DFT results

- TaZrTe$_{4}$ [P2/m], with the lattice vectors of TaPtTe$_{4}$: GGA-PBE N(E) within ~0.2 eV of E$_{F}$ 0.574 states/eV per atom
- RuIr$_{3}$GeSi$_{3}$ [R3]: DFT-LDA N(E) within ~0.2 eV of E$_{F}$ 0.543 states/eV per atom
- AlSbP$_{2}$Br$_{2}$ [P2/m]: LAK N(E) within ~0.2 eV of E$_{F}$ 0.200 states/eV per atom
- AgCuAl [I4mm], at 16 GPa: GGA-PBEsol N(E) within ~0.2 eV of E$_{F}$ 0.211 states/eV per atom, mean carrier speed at the Fermi energy 10.94 10⁵ m/s
- Ti$_{3}$IrSi$_{4}$ [Pm], biaxial ε$_{∥}$ = -1.6%, (001) plane: GGA-PBEsol N(E) within ~0.2 eV of E$_{F}$ 0.583 states/eV per atom, energy relative to the unstrained structure 5.823 meV atom⁻¹, ⟨σ$_{∥}$⟩ (tension positive) -3.970 GPa
- VPtSe4 [P-3m1]: optB88-vdW N(E) within ~0.2 eV of E$_{F}$ 0.453 states/eV per atom, spin polarization around the Fermi energy 78.12 %, maximum site-projected spin moment 1.437 μ_B
- Mn3NiN [Pm-3m]: SCAN N(E) within ~0.2 eV of E$_{F}$ 0.577 states/eV per atom, spin polarization around the Fermi energy -41.18 %, maximum site-projected spin moment 3.418 μ_B
- Fe$_{3}$Rh [Fm$\bar{3}$m]: r²SCAN+rVV10 N(E) within ~0.2 eV of E$_{F}$ 0.320 states/eV per atom, mean carrier speed at the Fermi energy 5.719 10⁵ m/s, spin polarization around the Fermi energy -36.74 %, maximum site-projected spin moment 3.018 μ_B
- PbVS$_{3}$ [Pm$\bar{3}$m]: SCAN N(E) within ~0.2 eV of E$_{F}$ 0.612 states/eV per atom
- monoclinic barium bismuthate [C2/m]: GGA-PBE N(E) within ~0.2 eV of E$_{F}$ 0.041 states/eV per atom
- rocksalt lanthanum monotelluride [Fm$\bar{3}$m]: vdW-DF-cx N(E) within ~0.2 eV of E$_{F}$ 0.659 states/eV per atom, mean carrier speed at the Fermi energy 6.960 10⁵ m/s
- delta-hafnium mononitride: DFT-LDA N(E) within ~0.2 eV of E$_{F}$ 0.286 states/eV per atom, mean carrier speed at the Fermi energy 11.55 10⁵ m/s, Hill-averaged shear modulus G$_{H}$ 173.4 GPa, polycrystalline Young's modulus (Hill) 436.9 GPa, stiffness matrix element C11 670.3 GPa, stiffness matrix element C12 119.0 GPa [observed: shear modulus 202 GPa (cubic), Young's modulus 464 GPa (NaCl type), C11 679 GPa (rock salt), C12 119 GPa (295 K, neutron scattering)]
- NbSiC$_{2}$ [P3m1]: GGA-PBEsol N(E) within ~0.2 eV of E$_{F}$ 0.384 states/eV per atom
- Mo (molybdenum) [Im$\bar{3}$m]: GGA-PBEsol N(E) within ~0.2 eV of E$_{F}$ 0.621 states/eV per atom, mean carrier speed at the Fermi energy 7.932 10⁵ m/s, Hill-averaged shear modulus G$_{H}$ 127.7 GPa, polycrystalline Young's modulus (Hill) 332.2 GPa, stiffness matrix element C11 491.8 GPa, stiffness matrix element C12 171.4 GPa [observed: shear modulus 122 GPa (298 K), Young's modulus 331 GPa (wire filament), C11 460 GPa (bcc), C12 176 GPa (single crystal, 293 K, ultrasonic)]
- Co$_{2}$AgCu$_{2}$ [C2/m], uniaxial strain ∥ [001]: -2%: GGA-PBEsol N(E) within ~0.2 eV of E$_{F}$ 0.972 states/eV per atom, spin polarization around the Fermi energy -67.60 %, maximum site-projected spin moment 1.617 μ_B, energy relative to the unstrained structure 1.126 meV atom⁻¹, uniaxial stress (tension positive) -1.210 GPa
- Hf$_{2}$ZrSe$_{4}$Te$_{2}$ [P3m1]: r²SCAN+rVV10 N(E) within ~0.2 eV of E$_{F}$ 0.177 states/eV per atom
- CuAuSn [I4/mmm], -3% biaxial strain in the (110) plane: GGA-PBE N(E) within ~0.2 eV of E$_{F}$ 0.314 states/eV per atom, energy relative to the unstrained structure 15.17 meV atom⁻¹, ⟨σ$_{∥}$⟩ (tension positive) -4.053 GPa
- B1 neodymium monosulfide: GGA-PBE N(E) within ~0.2 eV of E$_{F}$ 1.842 states/eV per atom, mean carrier speed at the Fermi energy 1.287 10⁵ m/s, spin polarization around the Fermi energy 85.20 %, maximum site-projected spin moment 3.201 μ_B
- Ti3Co3Ge2Si [P-6], +1.5% shear strain between [11-20] and [1-100]: RPBE N(E) within ~0.2 eV of E$_{F}$ 0.754 states/eV per atom
- SnGeCS [R3m]: GGA-PBEsol N(E) within ~0.2 eV of E$_{F}$ 0.289 states/eV per atom, mean carrier speed at the Fermi energy 7.132 10⁵ m/s
- CoNiSi$_{2}$ [Pmc2$_{1}$]: GGA-PBE N(E) within ~0.2 eV of E$_{F}$ 0.337 states/eV per atom
- MgPbF$_{6}$ [P4/mmm], at 6 gigapascals: GGA-PBE N(E) within ~0.2 eV of E$_{F}$ 0.292 states/eV per atom
- Hf$_{3}$NbN$_{4}$ [C2/m], (010)-plane biaxial strain: +2.4%, cell clamped out of plane: GGA-PBEsol N(E) within ~0.2 eV of E$_{F}$ 0.331 states/eV per atom, ⟨σ$_{∥}$⟩ (tension positive) 14.78 GPa
- GeCuPF [P4/mmm], with the lattice vectors of SnCuPF: GGA-PBE N(E) within ~0.2 eV of E$_{F}$ 0.247 states/eV per atom, mean carrier speed at the Fermi energy 8.931 10⁵ m/s, Hill-averaged shear modulus G$_{H}$ 23.11 GPa, polycrystalline Young's modulus (Hill) 55.97 GPa, stiffness matrix element C11 43.06 GPa, stiffness matrix element C12 -2.65 GPa
- Mn$_{2}$Al$_{2}$PbGe [P4mm]: MS2 N(E) within ~0.2 eV of E$_{F}$ 0.304 states/eV per atom, spin polarization around the Fermi energy -52.12 %, maximum site-projected spin moment 1.826 μ_B
- RuCo$_{3}$Si$_{4}$ [R3]: DFT-LDA N(E) within ~0.2 eV of E$_{F}$ 0.699 states/eV per atom, spin polarization around the Fermi energy -14.77 %, maximum site-projected spin moment 0.132 μ_B
- ScTaP$_{2}$Cl$_{2}$ [P$\bar{6}$m2]: DFT-LDA N(E) within ~0.2 eV of E$_{F}$ 0.582 states/eV per atom
- InVSe4 [P2/m], +4.5% shear strain between [001] and [010]: DFT-LDA N(E) within ~0.2 eV of E$_{F}$ 0.576 states/eV per atom, maximum site-projected spin moment 0.000 μ_B
- Ga$_{2}$BAs$_{2}$Sb [Cm]: PBE+D3 (remark: doubtful) N(E) within ~0.2 eV of E$_{F}$ 0.043 states/eV per atom
- PbSiSb$_{2}$ [R3m], at 2 gigapascals: rVV10 N(E) within ~0.2 eV of E$_{F}$ 0.383 states/eV per atom
- PbGe3 [C2/m]: revPBE N(E) within ~0.2 eV of E$_{F}$ 0.124 states/eV per atom
- NiCuAl$_{2}$ [P4/mmm], biaxial ε$_{∥}$ = -1%, (100) plane: GGA-PBE N(E) within ~0.2 eV of E$_{F}$ 0.228 states/eV per atom, mean carrier speed at the Fermi energy 9.284 10⁵ m/s, energy relative to the unstrained structure 0.937 meV atom⁻¹, ⟨σ$_{∥}$⟩ (tension positive) -0.977 GPa